compound  space group  case  theory  remark  result  experimental value
polar orthorhombic (Pca21) HfO2 with Ca on 3.12% of the cation sites and compensating vacancies on 1.56% of the O sites  -  film orientation (001), -3% biaxial strain, Hf31CaO63 simulation cell, one quasi-random structure  DFT-r2SCAN  not checked against measurements  lattice constant a 5.093 Å; lattice constant b 4.883 Å; lattice constant c 5.182 Å  -
rutile-structured TiO2 with Ti-site Zr substitution (1 in 8 f.u.)  -  (110) epilayer with 0% strain along both in-plane directions, space group C2/m, axes as in undistorted rutile, ordered a ≤ b  r2SCAN+rVV10  not checked against measurements; for one orientation of the dopants  lattice constant a 4.626 Å; lattice constant b 4.626 Å; lattice constant c 2.992 Å; volume per formula unit 32.01 Å³; largest deviation of a cell angle from 90° 0.7 degrees  -
L10 PtZn  P4/mmm  -  RPBE  -  lattice constant a 2.8988 Å; lattice constant c 3.560 Å  a = 2.864, c = 3.51 Å (diffraction)
rock-salt LaSb  Fm-3m  -  RPBE  without dispersion, so weakly bound layers or chains may lie too far apart  lattice constant a 6.612 Å  a = 6.48 Å (NaCl type (B1))
zinc-blende-type AlN alloyed with Zn and Ti at cation fractions of 16.7% and 16.7%, respectively  -  zero stress, one Al32Zn8Ti8N48 special quasirandom structure (SQS)  DFT-PBEsol  not checked against measurements  lattice constant a 4.439 Å  -
polar orthorhombic (Pca21) HfO2 with Ba on 3.12% of the cation sites and compensating vacancies on 1.56% of the O sites  -  (111) film at -3% biaxial strain, one quasi-random Hf31BaO63 cell  r2SCAN+rVV10  not checked against measurements  lattice constant a 5.184 Å; lattice constant b 4.965 Å; lattice constant c 5.014 Å  -
Ca+Si co-substituted rocksalt GaN (cation-site fractions: 8.33% Ca, 8.33% Si)  -  zero stress, one Ga40Ca4Si4N48 special quasirandom structure (SQS)  r2SCAN+rVV10  not checked against measurements  lattice constant a 4.262 Å  -
wurtzite Al0.75Sc0.25N with Gd on 2.08% of the cation sites  -  stress-free, one quasi-random Al35Sc12GdN48 cell  DFT (LDA)  not checked against measurements  lattice constant a 3.215 Å; lattice constant c 4.963 Å  -
O-deficient orthorhombic Pca2_1 ZrO2 with uncompensated vacancies on 1.56% of the O sites  -  epitaxial (001) film, in-plane biaxial strain of +2%, Zr32O63 supercell  r2SCAN+rVV10  not checked against measurements  lattice constant a 5.375 Å; lattice constant b 5.163 Å; lattice constant c 5.014 Å  -
polar Pca2₁ phase of Hf0.5Zr0.5O2 with 6.25 cat.% V and N on 3.12% of anion sites  -  zero stress, one Hf15Zr15V2O62N2 special quasirandom structure (SQS)  DFT (LDA)  not checked against measurements  lattice constant a 5.198 Å; lattice constant b 4.975 Å; lattice constant c 5.002 Å  -
the 180° domain wall on (10-10) in wurtzite Al0.667Yb0.333N  -  the zigzag inversion boundary IDB*, one random arrangement of 216 sites  r2SCAN+rVV10  -  lattice constant a (of a single domain) 3.327 Å; lattice constant c (of a single domain) 5.101 Å  -
PbNb3S6  P63/mcm  -  DFT-r2SCAN  -  lattice constant a 5.841 Å; lattice constant c 14.889 Å  -